{"compound": "normal spinel magnesium aluminum oxide", "method": "WC", "calculated max. energy gap near EF [eV]": 5.298, "calculated E_LUMO − E_HOMO [eV]": 5.298}
{"compound": "SiSe2", "space_group": "P21/c", "experiment": "SiSe2 (phase not stated): band gap 2.4 eV", "method": "rev-vdW-DF2", "calculated max. energy gap near EF [eV]": 2.096, "calculated E_LUMO − E_HOMO [eV]": 2.096}
{"compound": "LiNaPo", "space_group": "P4/nmm", "system": "neutral vacancy on the polonium sublattice (VPo), supercell size: 24 atoms", "method": "HISS", "calculated max. energy gap near EF [eV]": 0.820, "calculated E_LUMO − E_HOMO [eV]": 0.530}
{"compound": "RbKBrI", "space_group": "P4/mmm", "system": "neutral I vacancy, 32-atom cell", "method": "HSE", "calculated max. energy gap near EF [eV]": 3.867, "calculated E_LUMO − E_HOMO [eV]": 0.504, "net spin magnetization integrated over the cell [Bohr magnetons]": 1, "maximum site-projected spin moment [Bohr magnetons]": 0.009}
{"compound": "AuBaS3Sc", "space_group": "Cmcm", "method": "HSE", "calculated max. energy gap near EF [eV]": 2.025, "calculated E_LUMO − E_HOMO [eV]": 2.025}
{"compound": "MgC2", "space_group": "P42/mnm", "system": "Be substituting for C, 1 in 32", "method": "DD-r2SCANH", "calculated max. energy gap near EF [eV]": 3.417, "calculated E_LUMO − E_HOMO [eV]": 3.417}
{"compound": "Sc2In3AlN6", "space_group": "P31m", "method": "HSE", "calculated max. energy gap near EF [eV]": 2.505, "calculated E_LUMO − E_HOMO [eV]": 2.505}
{"compound": "hexagonal GST-147", "space_group": "P-3m1", "system": "iridium-on-antimony substitution (IrSb) (site 2 of 2), 1 in every 12 substituted", "experiment": "GeSb4Te7 (amorphous): optical gap 0.5 eV (film, optical transmission)", "method": "r2SCAN+rVV10", "calculated max. energy gap near EF [eV]": 0.246, "calculated E_LUMO − E_HOMO [eV]": 0.246}
{"compound": "CGe3Si4", "space_group": "Pmm2", "system": "nitrogen-on-carbon substitution (NC), 1 in every 4 substituted", "method": "HSE", "calculated max. energy gap near EF [eV]": 0.543, "calculated E_LUMO − E_HOMO [eV]": 0.000}
{"compound": "O5Sr3Ti", "space_group": "I4/mcm", "system": "rubidium-on-strontium substitution (RbSr) (10-fold site), 1 in every 12 substituted", "method": "HSE", "remark": "doubtful: the cells may be in different spin or electronic states, so their differences needn't come from the stated change", "calculated max. energy gap near EF [eV]": 4.099}
{"compound": "Br2Cl4Rb2Zr", "space_group": "I4/m", "experiment": "Br2Cl4Rb2Zr (alloy, Fm-3m): optical gap 3.78 eV (optical band gap)", "method": "GGA-PBEsol", "calculated max. energy gap near EF [eV]": 3.163, "calculated E_LUMO − E_HOMO [eV]": 3.163}
{"compound": "U3H2O10", "space_group": "P-1", "method": "LDA+U", "calculated max. energy gap near EF [eV]": 2.807, "calculated E_LUMO − E_HOMO [eV]": 2.807}